VSn2S3Te3 (space group #156) by SCAN (remark: doubtful: it includes the strain energy of another functional's geometry) → heat of formation -0.33 eV atom⁻¹
ordered Ta4CoAl0.5Ga0.5 (space group #89), -3% (001) biaxial strain by r2SCAN+rVV10+SOC → DOS near EF (about ±0.4 eV) 0.718 states/eV per atom
Cd2WNbN4 (space group P-6m2), at 5 GPa by PBEsol → DOS near EF (about ±0.2 eV) 0.343 states/eV per atom
wolframite-type nickel molybdate by PBEsol+SOC → magnetization M 0.33 Bohr magnetons per atom
ordered Cd0.75Zn0.25Te (space group #160) by r2SCAN → cell volume per atom 33.6 Å³/atom
AlPt2Lu (space group #225), constrained to the ScPt2Al lattice by PBEsol → bulk elastic modulus 220 GPa
Mn4WTa5 (space group #123), under an applied pressure of 6 GPa by rMS-RPBEl → DOS near EF (about ±0.2 eV) 0.489 states/eV per atom
NiNb7 (space group #166) by PBEsol → lowest zone-centre optic mode frequency (negative when imaginary) 97.53 cm-1
Ta7Ir (space group Im-3m) by PET-OMat-S (machine-learned potential) → bulk elastic modulus 214 GPa
ZnCu2GeS3Te (space group #1), under an applied pressure of 6 GPa by ωB97X → computed bandgap 5.72 eV
ordered Sn0.5Ge0.5Pb2 (space group #8), -2% strain applied along the [010] axis by PET-OMAD-S (machine-learned potential) → cell volume per atom 36.6 Å³/atom
A-type plutonium sesquioxide, +2.4% strain applied along the [11-20] axis by r2SCAN → cell volume per atom 14.7 Å³/atom [experiment: unstrained Pu2O3 (P-3m1): volume = 15.10 Å³/atom (diffraction)]
PbNiC2O6 (space group R-3m), at 2.5 GPa by PBEsol → direction-averaged hole mass mh (harmonic mean) 3.014 m_0, maximum atom-resolved spin moment 1.595 Bohr magnetons
AgPt4Y (space group #216) by PBEsol → lowest zone-centre optic mode frequency (negative when imaginary) 48.26 cm-1
Al3Co4Ti (space group #139), under an applied pressure of 12 GPa by PBEsol → cell volume per atom 11.0 Å³/atom
GaAl2As3 (space group P3m1), +3.6% biaxial strain in the (0001) plane, other dimensions held by PBEsol → direction-averaged hole mass mh (harmonic mean) 0.127 m_0, mean in-plane stress σ∥ (positive = tensile) 5.415 GPa